First-principles data

the La2SbS5(1 0 1) surface (space group Pbam) was studied in DFT (r2SCAN), where its vacuum work function equals 5.15 eV. Mg3FeO4 (space group Pm-3m) was studied in r2SCAN+U, where its lowest Γ-point optical vibrational wavenumber equals 210 cm^-1. Within phonons alone in PBEsol, at 300 K, yttrium tantalum nitride (YTa2N4) (space group Cmcm) is found to have an electron mean free path at room temperature of 2.7 nm. cadmium gallium selenide (CdGa2Se4) (space group I4/m) was studied in r2SCAN+rVV10, where its G equals 13 GPa and its Young's modulus of elasticity equals 33 GPa. yttrium copper selenide (Y2CuSe) (space group Cmcm) was studied in r2SCAN+rVV10, where its E_form equals -1.15 eV/atom. SrLaFeSnO6 (space group Pc) was studied in Boltzmann equation in r2SCAN+U, where its proportion of κ_lat due to intermode phonon tunnelling at room temperature (Boltzmann transport, r²SCAN+U) equals 12.57 % and its mean phonon Γ/ω at room temperature (r2SCAN+U BTE) equals 2.84 %. Measurements on ZnTe0.5Se0.5 (alloy, F-43m) find a band gap of 2.3 eV. Within hybrid DFT (HSE06), ordered ZnTe0.5Se0.5 (space group P-4m2) is found to have a calculated minimum direct band gap of 1.95 eV. aluminum vanadium sulfide (AlV4S8) (space group F-43m) was studied in DFT (r2SCAN), where its density equals 3.54 g/cc, its formation energy ΔE_cp relative to the most competing phases equals -7 meV per atom, its cohesive energy per atom equals 4.74 eV/atom and its N(E_F) equals 0.22 per eV per atom. 2H-LiNbSe2 was studied in the Bethe-Salpeter equation (on r2SCAN's bands), where its BSE binding energy of the lowest singlet exciton equals 0.075 eV, its ΔE_ST equals 25.4 meV, its oscillator strength f of the lowest-energy bright exciton, maximized over light polarization equals 2.3 per nm³, its first bright exciton's total oscillator strength equals 1.51 per nm³, its E(first non-dark singlet) − E(S_1) equals 0.000 meV and its splitting between the lowest singlet and the lowest bright exciton equals 0.000 meV. Within r2SCAN+rVV10, Co3Sb4O6F6 (space group R3) is found to have a ¹²¹Sb quadrupole coupling constant of 17.39 mm/s. ordered In0.5Ga0.5F3 (space group R-3) was studied in Boltzmann equation in the hybrid HSE06 (remark: relaxed again to a volume 9% larger than its try's), where its proportion of lattice thermal conductivity due to interband phonon tunnelling at room temperature (Boltzmann transport, HSE06) equals 9.03 %, its anisotropy factor κ_lat(max)/κ_lat(min) at room temperature from the BTE with the HSE06 hybrid functional equals 1.37, its LTC in the most thermally resistive direction at room temperature from the phonon Boltzmann equation at the HSE06 level equals 3.56 W/m-K, its HSE06 average phonon linewidth-to-frequency ratio at room temperature equals 3.5 % and its directionally averaged HSE06 κ_L at room temperature equals 4 W/m-K. Within DFT (r2SCAN), a (2 2 -1) slab of hafnium nitride (Hf5N2) (space group C2/c) is found to have a surface energy per unit area of 2.05 J/m^2. Measurements on MgTiO3 (R-3) find a thermal conductivity of 6.7 W/(m K) (ceramic, 298 K, 1.7% porosity). geikielite (MgTiO3) (space group R-3) was studied in hybrid DFT (HSE06), where its lattice thermal conductivity κ_a at room temperature (Boltzmann transport, HSE06 hybrid functional) equals 11.48 W/m-K, its κ_L along b at room temperature (BTE, HSE06) equals 11.48 W/m-K, its HSE06 lattice thermal conductivity κ_lat in the c direction at room temperature from the phonon Boltzmann equation equals 10.48 W/m-K, its phonon MFP at 50% of cumulative κ_L at room temperature from the HSE06 Boltzmann transport equation equals 43.8 nm, its isotopically pure mean κ_L at room temperature (HSE06, BTE) equals 11.27 W/m-K and its fraction of the scattering of heat-carrying phonons arising from four-phonon (4ph) processes in an HSE06 Boltzmann transport calculation at room temperature equals 4.4 %. Within a fit to the RPA's screening (on r2SCAN's bands), Zn2GeSe4 (space group I-42m) is found to have an inverse screening length μ of 1.21 Å⁻¹. YTi2Fe9 intermetallic (space group R-3m) was studied in r2SCAN+DMFT at 600 K with a fixed double counting, where its relative change in resistivity for a tenfold reduction in the assumed scattering rate equals 9 % and its electronic thermal conductivity κ_e in the paramagnetic state at 600 K from DMFT equals 14.3 W/m-K. Within Boltzmann equation in r2SCAN, Li8SiO6 (space group P63cm) is found to have a wave-like tunneling fraction of the lattice thermal conductivity at room temperature calculated with r2SCAN of 9.20 %, an anisotropy factor κ_lat(max)/κ_lat(min) at room temperature from the BTE with the r2SCAN meta-GGA of 1.15, a lattice thermal conductivity along the least conductive direction at room temperature (BTE, r2SCAN) of 7.87 W/m-K, a mode-averaged phonon linewidth normalized by frequency at room temperature with the r2SCAN meta-GGA of 2.1 % and an average κ_L at room temperature (BTE, r2SCAN) of 8.66 W/m-K. Within the Boltzmann equation for a metal (r2SCAN, scaled by Ziman's formula, with PBEsol's spin-orbit correction), actinium platinum selenide (Ac2PtSe) (space group R-3m) is found to have a phonon contribution to the resistivity at 77 K from Ziman's formula with the r2SCAN functional and any spin-orbit coupling (SOC) correction of 11.91 μΩ cm. Within DFT (r2SCAN), yttrium molybdenum nitride (YMoN2) (space group Pnma) is found to have a r2SCAN-calculated λ × mean-squared phonon energy of 239 meV² and a logarithmic moment ω_log of the Eliashberg spectral function at the r2SCAN level of 35.0 meV. cobalt manganese oxide (Co2Mn3O8) (space group Pmn21) was studied in r2SCAN+U, where its calculated bandgap equals 1.53 eV. Within DFT (r2SCAN), Mg3Zr5 intermetallic (space group R-3m) (ISPIN = 1) is found to have an E_form of 0.10 eV/atom. Within hybrid DFT (HSE06), PbGe(BO3)2 (space group R-3) is found to have a lattice thermal conductivity κ_a at room temperature (Boltzmann transport, HSE06 hybrid functional) of 5.90 W/m-K, a κ_L along b at room temperature (BTE, HSE06) of 5.90 W/m-K, a HSE06 lattice thermal conductivity κ_lat in the c direction at room temperature from the phonon Boltzmann equation of 3.42 W/m-K, a phonon MFP at 50% of cumulative κ_L at room temperature from the HSE06 Boltzmann transport equation of 11.0 nm, an isotopically pure mean κ_L at room temperature (HSE06, BTE) of 5.14 W/m-K and a fraction of the scattering of heat-carrying phonons arising from four-phonon (4ph) processes in an HSE06 Boltzmann transport calculation at room temperature of 12.0 %. In experiments on Fe3Ge (Fm-3m), the saturation moment per atom is 1.323 μB (saturation magnetisation). In experiments on Fe3Ge (Pm-3m), the ordered moment is 2.2 μB (for Fe, magnetization and Mossbauer spectroscopy). iron germanide (Fe3Ge) (space group Fm-3m) was studied in DFT (r2SCAN), where its maximum atomic magnetic moment μ_max equals 2.71 Bohr magnetons, its saturation magnetisation μ_0M_s equals 1.76 T, its absolute value of the spin polarization at E_F equals 47 % and its energetic preference for ferromagnetism over the lowest-lying alternative ordering equals 96 meV per magnetic atom. When MgO (Fm-3m) is measured, the thermal conductivity is 60 W/(m K) (295 K) and the thermal conductivity is 53 W/(m K) (300 K, time-domain thermoreflectance). wurtzite MgO was studied in hybrid DFT (HSE06), where its lattice thermal conductivity κ_a at room temperature (Boltzmann transport, HSE06 hybrid functional) equals 101.22 W/m-K, its κ_L along b at room temperature (BTE, HSE06) equals 101.22 W/m-K, its HSE06 lattice thermal conductivity κ_lat in the c direction at room temperature from the phonon Boltzmann equation equals 123.38 W/m-K, its phonon MFP at 50% of cumulative κ_L at room temperature from the HSE06 Boltzmann transport equation equals 63.6 nm, its isotopically pure mean κ_L at room temperature (HSE06, BTE) equals 120.58 W/m-K and its fraction of the scattering of heat-carrying phonons arising from four-phonon (4ph) processes in an HSE06 Boltzmann transport calculation at room temperature equals 4.2 %. hafnium selenide (HfSe) (space group P-6m2) was studied in r2SCAN+rVV10, where its spin polarization of the current (negative for minority spin) equals 0.00 %, its root-mean-square band velocity at E_F equals 3.28 10⁵ m/s, its smallest principal value of the plasma frequency tensor equals 0.86 eV, its ρλ product equals 218.0 10⁻¹⁶ Ω m², its best-axis ρλ product equals 186.4 10⁻¹⁶ Ω m² and its ρλ along the worst axis equals 238.3 10⁻¹⁶ Ω m². Within Boltzmann equation in r2SCAN, with Zn's mass set to 200.6, magnesium zinc telluride (MgZn2Te3) (space group Cc) (temperature: 300, mass of: Zn, mass: 200.6) is found to have a four-phonon contribution to the total scattering rate of heat-carrying phonons at room temperature with one element's mass modified (BTE, r2SCAN) of 11.0 %, a mean free path above which phonons carry half of the heat at room temperature (Boltzmann transport equation, r²SCAN, altered mass for one element) of 251.1 nm, a r2SCAN phonon thermal conductivity in the a direction at room temperature from Boltzmann transport theory with one element's mass artificially altered of 4.33 W/m-K, a b-axis lattice thermal conductivity at room temperature (BTE, r2SCAN) with the atomic mass of one element changed of 3.79 W/m-K and a c-axis lattice thermal conductivity at room temperature from the Boltzmann transport equation in r2SCAN with the atomic mass of one element altered of 4.31 W/m-K. B2 MnZn (double counting: following, bands: r2scan, kelvin: 600) was studied in r2SCAN+DMFT at 600 K, where its relative change in resistivity for a tenfold reduction in the assumed scattering rate equals 1 %, its DMFT power factor in the paramagnetic state at 600 K equals 0.4 μW/(cm K²) and its electronic thermal conductivity κ_e in the paramagnetic state at 600 K from DMFT equals 6.6 W/m-K. In experiments on CuGaS2 (I-42d), the thermal conductivity is 9.3 W/(m K) (295 K). CuGaS2 (space group I-42d) (temperature: 300) was studied in Boltzmann equation in PET-MAD, on a structure that the potential relaxed and DFT didn't, where its orientationally averaged κ_ph at room temperature from the BTE with MLIP force constants equals 7.61 W/m-K, its maximum directional lattice thermal conductivity κ_lat at room temperature (BTE with MLIP force constants) equals 7.68 W/m-K, its MLIP-BTE phonon thermal conductivity at room temperature, minimised over all directions equals 7.58 W/m-K, its κ_L anisotropy (max/min) at room temperature from the phonon BTE with an ML potential equals 1.01, its κ_L,avg (300 K, isotopically pure, BTE, MLIP) equals 7.65 W/m-K and its mean frequency-normalised phonon linewidth at room temperature from MLIP-based Boltzmann transport equals 3.17 %. Ti6VO12 (space group R-3) was studied in DFT (r2SCAN), where its E_form equals -3.16 eV/atom. Within r2SCAN+U, bismuth iron oxide (Bi2FeO6) (space group P312) is found to have a density of 8.02 g/cc, a formation energy ΔE_cp relative to the most competing phases of 80 meV per atom and a N(E_F) of 0.14 per eV per atom. Within DFT (r2SCAN), ordered Ga0.75Al0.25N (space group Pmn21) (temperature: 300) is found to have a max. principal κ_L (300 K, BTE, r2SCAN) of 134.25 W/m-K, a mean κ_lat at room temperature with no phonon–isotope scattering (r2SCAN phonon BTE) of 141.65 W/m-K, a relative weight of four-phonon processes in the scattering of heat-conducting phonons at room temperature (r2SCAN Boltzmann transport) of 3.0 %, a phonon mean free path at which the normalized cumulative κ_L reaches 0.5 (BTE with r2SCAN, T = 300 K) of 642.4 nm, a r2SCAN-BTE κ_l ∥ a at room temperature of 133.24 W/m-K and a b-axis lattice thermal conductivity at room temperature from the Boltzmann transport equation with r2SCAN of 128.52 W/m-K. Ca2(CN2)F2 (space group P-3m1) was studied in BSE on r2SCAN, where its C K-edge linear dichroism equals 21.10 Mb and its energy of the first C K-edge peak below the conduction band minimum (BSE) equals 3.8 eV. MgB2O4 (space group C2/c) was studied in HSEsol, where its E_form equals -2.73 eV/atom.